CaPo in Fm-3m | HSE06 | theoretical smallest direct gap: 2.48 eV
Rb2LiVS4 in Fddd | HSE06 | theoretical smallest direct gap: 2.58 eV | theoretical band gap including spin-orbit coupling: 2.58 eV
CuInTe2 in I-42d | HSE06 | theoretical smallest direct gap: 1.02 eV [experimental value: band gap = 0.98 eV (chalcopyrite)]
InS in Pnnm | HSE06 | theoretical smallest direct gap: 2.54 eV [experimental value: smallest direct gap = 2.58 eV (orthorhombic, single crystal, 10 K, optical absorption)]
breyite (calcium metasilicate) in P-1 | HSE06 | theoretical smallest direct gap: 6.65 eV
β-barium tetraborate | HSE06 | theoretical smallest direct gap: 8.54 eV
tetragonal Cu2ZnCl4 in I-42m | HSE06 | theoretical smallest direct gap: 3.18 eV
Sr5Ag2O8 in I4/mmm | HSE06 | theoretical smallest direct gap: 2.34 eV
beta-VTeO4 in P2_1/c | HSE06 | theoretical smallest direct gap: 3.54 eV
rhombohedral Gd3InO6 in R-3 | HSE06 | theoretical smallest direct gap: 5.21 eV | theoretical band gap including spin-orbit coupling: 4.97 eV
monoclinic Sr3B2S6 in C2/c | HSE06 | theoretical smallest direct gap: 3.35 eV | theoretical band gap including spin-orbit coupling: 3.30 eV
La2MoO6 in P212121 | HSE06 | theoretical smallest direct gap: 3.90 eV [experimental value: La2MoO6 (I-42m): band gap = 3.65 eV (powder, absorption edge from reflection spectrum)]